Calculated properties

compound; space group; system; theory; result; experimental value
cubic Ta; Im-3m, cubic; -; PBEsol; K0 211 GPa; bulk modulus 200 GPa
SrGaSnH; P3m1; +1.6% biaxial strain in the (0001) plane; PBE; calculated band gap 0.21 eV; -